{"compound": "Pd₉Pb intermetallic", "space_group": "Cmmm", "system": "compare: mixture", "method": "RPBE", "RPBE equilibrium volume [Å3/atom]": 16.58, "E_form (GGA-RPBE) [eV per atom]": -0.094, "largest magnetic moment on any atom in GGA-RPBE [Bohr magnetons]": 0.14}
{"compound": "hafnium iridium indium boride (HfIr₁₂In₃B₂)", "space_group": "P-4m2", "system": "compare: mixture", "method": "RPBE", "RPBE equilibrium volume [Å3/atom]": 15.12, "E_form (GGA-RPBE) [eV per atom]": -0.280}
{"compound": "ScCr₂Zn intermetallic", "space_group": "P4/nmm", "system": "compare: mixture", "method": "RPBE", "RPBE equilibrium volume [Å3/atom]": 15.96, "E_form (GGA-RPBE) [eV per atom]": -0.051, "largest magnetic moment on any atom in GGA-RPBE [Bohr magnetons]": 2.32}
{"compound": "sodium cadmium arsenide (NaCdAs)", "space_group": "P4/nmm", "system": "compare: structure", "method": "RPBE", "RPBE equilibrium volume [Å3/atom]": 25.40, "E_form (GGA-RPBE) [eV per atom]": -0.348, "experiment": "NaCdAs (Pnma): volume = 22.71 Å³/atom (diffraction)"}
{"compound": "magnesium vanadium oxide (Mg₂VO₄)", "space_group": "Cm", "system": "compare: mixture", "method": "RPBE", "RPBE equilibrium volume [Å3/atom]": 11.54, "E_form (GGA-RPBE) [eV per atom]": -2.307, "largest magnetic moment on any atom in GGA-RPBE [Bohr magnetons]": 0.84}
{"compound": "TaNbOs8", "space_group": "C2", "system": "compare: mixture", "method": "RPBE", "RPBE equilibrium volume [Å3/atom]": 15.16, "E_form (GGA-RPBE) [eV per atom]": -0.116}
{"compound": "orthorhombic cobalt ditelluride", "system": "compare: elements", "method": "RPBE", "RPBE equilibrium volume [Å3/atom]": 22.76, "E_form (GGA-RPBE) [eV per atom]": -0.109, "largest magnetic moment on any atom in GGA-RPBE [Bohr magnetons]": 0.81, "experiment": "volume = 21.60 Å³/atom (diffraction), formation enthalpy = -19.5 kcal/mol (measured at 603-723 K, corrected to 298 K with estimated heat capacity change, emf cell)"}
{"compound": "NdTm4OsTe4", "space_group": "Cm", "system": "compare: mixture", "method": "RPBE", "remark": "4f levels left out", "RPBE equilibrium volume [Å3/atom]": 30.27, "E_form (GGA-RPBE) [eV per atom]": -1.014}